PW91 run on Pt3Te2 (space group I4/mmm), 2D slab, 4 layers (remark: doubtful) finished: density of states within about 0.2 eV of the Fermi level = 0.439 states/eV per atom
DFT-PBEsol run on fluorite-type strontium chloride(1 1 0) slab (space group Fm-3m), 7.3 Å film finished: surface energy = 0.3 J/m2
PBE+D3(BJ) run on TiSn2S4Se2 (space group Cm), Cl substituting for Se (next to 1 Sn and 2 Ti), 25% Cl finished: lattice constant a = 13.19 Å, lattice constant b = 3.617 Å, lattice constant c = 8.773 Å, mean distance from the doped site to its 3 nearest neighbours = 2.677 Å, change in volume per atom = 0.910 %
RPBE run on silica (SiO2) (space group P21), (1 0 0) surface plane, 13.1 Å film finished: theoretical smallest direct gap = 1.669 eV; vs measured: bulk SiO2 (P42/mnm): optical gap 8.75 eV (single crystal, 290 K, optical absorption threshold)
DFT-PBE run on Ge7C (space group P-43m) finished: density = 5.253 g/cm³, mean distance to the nearest neighbour = 2.256 Å, lattice constant a = 5.479 Å, mean distance from C to its 4 nearest neighbours = 2.131 Å, mean distance from Ge to its 4 nearest neighbours = 2.416 Å
PET-OMat-S (machine-learned potential) run on monoclinic bismuth antimonate, neutral bismuth-on-antimony antisite defect (BiSb), 36-atom cell, from the pure elements finished: formation energy = 2.4 eV
DFT (r2SCAN) run on platinum (Pt), neutral vacancy (VPt), 27-atom cell, from the pure elements finished: formation energy = 0.6 eV; vs measured: Pt (Fm-3m): vacancy formation energy 1.51 eV (monovacancy formation enthalpy)
DFT-PBE run on niobium carbide (NbC) (space group P63/mmc), (11-20) surface plane, 6.2 Å film finished: work function = 4.0 eV; vs measured: NbC (Fm-3m): work function 3.8 eV